Calculated properties

Crystal	Space group	Case	Functional	Result	experiment
HfSiO	P4/nmm	-	DFT-LDA	density of states within about 0.2 eV of the Fermi level 0.181 states/eV per atom	-
rocksalt ZnO	-	-	PBE0@PBE	calculated band gap 3.4 eV	ZnO (P63mc): band gap = 3.2 eV (bulk)
Hf2Ge	I4/mcm	-2.4% biaxial strain in the (001) plane	GGA-PBEsol	resistivity at 300 K 21 μΩ cm	unstrained Hf2Ge (I4/mcm): resistivity = 40 μΩ cm (polycrystal, 293 K, four-probe)
AlB2-type NbB2	P6/mmm	-	PET-OMAD-S (machine-learned potential)	elastic constant C44 219.7 GPa; highest zone-centre vibration of the computed cell 764.1 cm⁻¹; Poisson's ratio (Hill average) 0.207; longitudinal speed of sound in a polycrystal 8.462 km/s; transverse speed of sound in a polycrystal 5.145 km/s; elastic Debye temperature 810.2 K	Debye temperature = 617 K (calorimetric, low temperature, acoustic modes only convention, low-temperature heat capacity)
ScAlN2	R-3m	-	GGA-PBEsol	lowest optical phonon at the zone centre (negative if imaginary) 217.3 cm⁻¹; mean lattice thermal conductivity at 300 K 25.13 W/(m K); lattice thermal conductivity across the c axis at 300 K 25.20 W/(m K); lattice thermal conductivity along the c axis at 300 K 25.00 W/(m K); mean lattice thermal conductivity at 300 K with a single isotope of each element 25.14 W/(m K)	-
Sn2Si	I41/amd	-	GGA-PBEsol	bulk modulus 66 GPa	-
ordered Sn0.5Ge0.25Si0.25	P-4m2	+1% uniaxial strain along [001]	GGA-PBEsol	shear modulus (Hill average) 32.82 GPa; Young's modulus (Hill average) 82.21 GPa; elastic constant C11 103.7 GPa; elastic constant C12 24.51 GPa; elastic constant C13 38.39 GPa; elastic constant C33 88.34 GPa	-
TiW2Al	P4/mmm	-	PET-OMAD-S (machine-learned potential)	bulk modulus 182 GPa	-